DFT results

Ag2XeF6 (Cmce, no. 64) by r2SCAN → magnetization M 0.00 μB/atom
YNi5P3 (Cmcm, no. 63) by r2SCAN → magnetization M 0.00 μB/atom
dicobalt nitride (Co2N) (Pnnm, no. 58) by PBEsol → calculated band gap 0.00 eV
PbMoF5 (Amm2) by r2SCAN → theoretical density 4.85 g cm⁻³, formation energy with respect to competing phases 112 meV atom⁻¹, cohesive energy (E_coh) 4.30 eV atom⁻¹
MnAg5O2 (R-3m, no. 166) by r2SCAN → magnetization M 0.00 μB/atom
AuAlTe2 (Ibam, no. 72) by r2SCAN+rVV10 → magnetization M 0.00 μB/atom
ThCr2Si2-type BaRh2As2 by linear response in PBEsol → λ 0.47
NaLuTe2 (P63/mmc, no. 194) by r2SCAN → cell volume per atom 31.4 Å3/atom
rock-salt ScSb (Fm-3m) by r2SCAN → theoretical density 5.44 g cm⁻³, formation energy with respect to competing phases -209 meV atom⁻¹, cohesive energy (E_coh) 4.41 eV atom⁻¹, DOS at the Fermi level 0.14 per eV per atom [observed: cohesive energy 774 kJ/mol (heats of formation)]
V5B4S4 (P2/m, no. 10) by PBE → ΔEf -0.85 eV atom⁻¹
Na2NiPdF6 (P21/c, no. 14) by r2SCAN+U → ΔEf -2.33 eV atom⁻¹
cesium hexafluoroantimonate (CsSbF6) (R-3m, no. 166) by PBE → calculated minimum direct band gap 5.01 eV
SrCd2As2 (P-3m1, no. 164) by r2SCAN+rVV10 → cell volume per atom 25.4 Å3/atom
LiFeS2 (Cm, no. 8) by r2SCAN → theoretical density 2.66 g cm⁻³, formation energy with respect to competing phases 12 meV atom⁻¹, cohesive energy (E_coh) 3.95 eV atom⁻¹
CsHfF5 (C2/m, no. 12) by r2SCAN → cell volume per atom 18.3 Å3/atom
Rb2Mo8O25 (C2/m, no. 12) by r2SCAN+rVV10 → G-modulus 29 GPa, Young's modulus (Y) 71.7 GPa
Cu2ZnO3 (I-4m2, no. 119), bands: r2scan by r2SCAN → frontier d bandwidth Wd 1.56 eV, largest transfer integral within the frontier d-band manifold 0.162 eV, number of dimensions spanned by the strong hopping paths 2, energy spread of the frontier d-orbital levels 0.00 eV
GdRu2 (P63/mmc, no. 194) by r2SCAN → G-modulus 27 GPa, Young's modulus (Y) 77 GPa
PdBi2 (I4/mmm) by PBE → ΔEf -0.21 eV atom⁻¹
MgS4 (C2, no. 5) by r2SCAN+rVV10 → magnetization M 0.00 μB/atom
CsV2O5 (Pmmn, no. 59) by r2SCAN → cell volume per atom 16.7 Å3/atom [observed: CsV2O5 (P21/c): volume 16.89 Å³/atom (diffraction)]
H30Si14C6O25 (R-3) by r2SCAN+rVV10 → calculated minimum direct band gap 7.34 eV
MnPdF4 (I41md, no. 109) by r2SCAN+U → cell volume per atom 13.6 Å3/atom
YAgS2 (R3m, no. 160) by r2SCAN → cell volume per atom 23.7 Å3/atom